Simulation summary

alpha-AlNaO₂ by HSE06 -> calculated band gap 6.95 eV
CuGa3P2Se2 (P-4m2) by HSE06 -> calculated band gap 1.57 eV
Tl₂MnTh₆ (P6̄2m) by r2SCAN -> calculated band gap 0.00 eV
YCoC₆N₆ (P6₃/mmc) by HSE06 -> calculated band gap 6.09 eV
ZnK₂SiO₄ (Pca2₁) by HSE06 -> calculated band gap 5.47 eV
PbSr₂₆O₂₇ (Fm3̄m) by r2SCAN0 -> calculated band gap 4.80 eV
Bi₅Ba₅O₁₃ (C2) by HSE06 -> calculated band gap 0.99 eV
ZnLiNaO₂ (C2/m) by HSE06 -> calculated band gap 3.66 eV
LaKS₄ (P4/nbm) by HSE06 -> calculated band gap 2.28 eV
Nb₇Ti₄Zn₄Pb₁₆SbO₄₈ (Cm) by HSE06 -> calculated band gap 2.76 eV
Cu2GaAlO4 (P2/m) by r2SCAN+rVV10 -> calculated band gap 1.81 eV [observed: CuAl0.5Ga0.5O2 (alloy, R-3m): band gap 2.84 eV (optical absorption)]
Nb₂CdBa₃O₉ (P3̄m1) by r2SCAN -> calculated band gap 3.50 eV
bixbyite In2O3 (Ia-3) by evGW0 -> calculated band gap 3.00 eV [observed: band gap 2.7 eV (cubic bixbyite, single crystal, photoemission)]
Ba₂Sb₂O₇ (Imma) by an optimally tuned hybrid with spin-orbit coupling -> calculated band gap 3.67 eV
NbCuTl₂S₄ (C2/c) by r2SCAN -> calculated band gap 1.89 eV
V₃Ra₅O₁₂F (P6₃/m) by HSE06 -> calculated band gap 5.62 eV
Ga₂InN₃ (Cmc2₁) by HSE06 -> calculated band gap 2.19 eV
Tm₂GeS (I4₁/amd) by HSE06 (remark: 4f levels left out) -> calculated band gap 0.00 eV
CdMgSi₂Sb₄ (I4̄) by HSE06 -> calculated band gap 1.26 eV
NiCeGe (P6₃/mmc) by r2SCAN -> calculated band gap 0.09 eV
ZnCdGe₂Sb₄ (I4̄) by HSE06 -> calculated band gap 0.25 eV
Ba2NbO(PO4)2F (P1) by HSE06 -> calculated band gap 4.86 eV
SnAg₁₆Si₇S₂₄ (P1) by DD-r2SCANH with spin-orbit coupling -> calculated band gap 2.75 eV
Au₂SiTeS₂ (Fmmm) by DD-RSH-CAM with spin-orbit coupling -> calculated band gap 1.93 eV